Simulation summary

Task: estimate the PBEsol result for InGaNSb [R3m].
Answer: bulk modulus 71 GPa

Q: What does SevenNet-0 (machine-learned potential) give for HfWVC2 [R3m]?
A: The bulk modulus is 267 GPa.

Q: What does PBEsol give for TiNbMoAl [F-43m] (in the unit cell of TiNbMoRu)?
A: The bulk modulus is 213 GPa.

Task: estimate the PBEsol result for PbHgO2 [R-3m].
Answer: bulk modulus 61 GPa

Task: estimate the PBEsol result for cubic GaAs (under biaxial strain of -1.2% in the (001) plane).
Answer: bulk modulus 74 GPa
In the lab, unstrained GaAs (F-43m) shows a bulk modulus of 75.3 GPa (293 K).

Task: estimate the PET-OMAD-S (machine-learned potential) result for TiAgGa2 [P4/mmm].
Answer: bulk modulus 107 GPa

Task: estimate the PBEsol result for TlBiSe2 [R-3m].
Answer: bulk modulus 43 GPa
When it is measured, the bulk modulus is 35.1 GPa (powder, equation of state under pressure).

Q: What does PET-OMAD-S (machine-learned potential) give for defect chalcopyrite CdGa2Se4?
A: The bulk modulus is 35 GPa.
Experiment gives CdGa2Se4 (I-4) a bulk modulus of 41.5 GPa (experimental value quoted from Grzechnik et al.).

Q: What does PET-OMAD-S (machine-learned potential) give for AlB2-type ZrB2 (under 7.5 GPa)?
A: The bulk modulus is 243 GPa.
As measured, ZrB2 (P6/mmm) at ambient pressure has a bulk modulus of 218 GPa.

Task: estimate the r2SCAN result for WMo2Pt [P4/mmm].
Answer: bulk modulus 292 GPa

Q: What does PBEsol give for WAlC2 [P3m1]?
A: The bulk modulus is 190 GPa.

Q: What does PBEsol give for cubic Mg2Si (ε_[111] = +3%, uniaxial)?
A: The bulk modulus is 52 GPa.
Experimentally, unstrained Mg2Si (Fm-3m) has a bulk modulus of 57 GPa.

Task: estimate the PBEsol result for NbMoN2 [Imm2].
Answer: bulk modulus 358 GPa

Task: estimate the PET-OMAD-S (machine-learned potential) result for B3 BeSe (under 12 GPa).
Answer: bulk modulus 123 GPa
As measured, BeSe (zincblende, F-43m) at ambient pressure has a bulk modulus of 92 GPa.

Task: estimate the PBEsol result for MgAgAs-type LuNiSb.
Answer: bulk modulus 107 GPa

Q: What does PBEsol give for YCd [Pm-3m]?
A: The bulk modulus is 64 GPa.

Task: estimate the PBEsol result for CaNi2Ge2 [I4/mmm].
Answer: bulk modulus 99 GPa

Task: estimate the PBE result for antifluorite K2O [Fm-3m].
Answer: bulk modulus 28 GPa

Q: What does PBEsol give for B20 PtGa?
A: The bulk modulus is 196 GPa.

Task: estimate the PET-OMAD-S (machine-learned potential) result for Zn3CdSe4 [Cm].
Answer: bulk modulus 58 GPa

Q: What does PBEsol give for hcp Sc [P63/mmc]?
A: The bulk modulus is 57 GPa.
As measured, it has a bulk modulus of 56.6 GPa (CRC Handbook value).

Q: What does PBEsol give for BAl2As3 [P3m1]?
A: The bulk modulus is 82 GPa.

Q: What does PBEsol give for β-cristobalite SiO2 [I-42d] (under 8 GPa)?
A: The bulk modulus is 51 GPa.
Measurements on SiO2 (amorphous) at ambient pressure find a bulk modulus of 38 GPa (293 K).

Q: What does PBEsol give for antifluorite Be2C?
A: The bulk modulus is 207 GPa.

Task: estimate the PBEsol result for pyrite-type MgTe2.
Answer: bulk modulus 42 GPa

Q: What does PET-OMAD-S (machine-learned potential) give for HfSiO4 [I4_1/amd] (under 12 GPa)?
A: The bulk modulus is 281 GPa.

Q: What does MACE-MPA-0 (machine-learned potential) give for Ta3Ru2W [P4/mmm]?
A: The bulk modulus is 251 GPa.

Q: What does PET-MAD-S 1.6 (machine-learned potential) give for In2AlNAs2 [I-4m2]?
A: The bulk modulus is 79 GPa.

Q: What does PBEsol give for AlGaP2 [P-4m2]?
A: The bulk modulus is 86 GPa.

Q: What does PBEsol give for alpha-NbPd3?
A: The bulk modulus is 229 GPa.

Task: estimate the PBEsol result for fluorite-type SnO2.
Answer: bulk modulus 209 GPa
Experiment gives SnO2 (rutile, P42/mnm) a bulk modulus of 203 GPa.

Task: estimate the PET-OMAD-S (machine-learned potential) result for half-Heusler MgNiSb [F-43m].
Answer: bulk modulus 88 GPa